Computed values

| formula | space group | case | method | result | experiment |
|---|---|---|---|---|---|
| PdSSe | P21/c | - | PBEsol | lattice parameter a 7.233 Å; unit-cell parameter b 5.631 Å; unit cell dimension c 5.742 Å; theoretical density 6.178 g cm⁻³; ⟨dNN⟩ 2.288 Å; conventional unit-cell parameter β 91.49 deg | - |
| MoAs (molybdenum arsenide) | - | (001)-oriented film, thickness ≈ 10 Å | PBE | lattice parameter a 3.381 Å; unit-cell parameter b 6.051 Å; ⟨dNN⟩ 2.499 Å; vertical height h between the lowest and highest atoms 8.076 Å | - |
| AlBNP | P3m1 | - | PBE+D3(BJ) | lattice parameter a 3.162 Å; unit cell dimension c 6.487 Å | - |
| Pb5S4Se3Sn2 | Imm2 | P(S) defect (site 3 of 4), with 25% phosphorus | r2SCAN | lattice parameter a 4.171 Å; unit-cell parameter b 5.980 Å; unit cell dimension c 30.27 Å; average distance from the impurity site to the 6 nearest atoms 2.904 Å; atomic volume change ΔΩ/Ω0 -1.849 % | - |
| K5SnAs3 (potassium tin arsenide) | P21/c | - | r2SCAN | lattice parameter a 9.254 Å; unit-cell parameter b 8.313 Å; unit cell dimension c 17.83 Å | a = 9.219 Å (single crystal, 293 K, single-crystal X-ray diffraction, on the paper's own axes) |
| As2Ga3Sb | P3m1 | - | PBEsol | lattice parameter a 4.128 Å; unit cell dimension c 10.11 Å; theoretical density 5.350 g cm⁻³; ⟨dNN⟩ 2.490 Å; average bond length from Ga to its 4 closest atoms 2.529 Å | - |
| NiAs-type BiNi | - | Sb(Bi) defect, with 12.5% antimony | PBEsol | lattice parameter a 4.080 Å; unit cell dimension c 5.163 Å; average distance from the impurity site to the 6 nearest atoms 2.606 Å; atomic volume change ΔΩ/Ω0 -1.386 % | - |
| Al2As3Ga2Sb | C2 | Cd(Al) defect (next to 4 As), 1/12 substitution | PBEsol | lattice parameter a 8.216 Å; unit-cell parameter b 11.64 Å; unit cell dimension c 4.078 Å; average distance from the impurity site to the 4 nearest atoms 2.616 Å; atomic volume change ΔΩ/Ω0 0.575 % | - |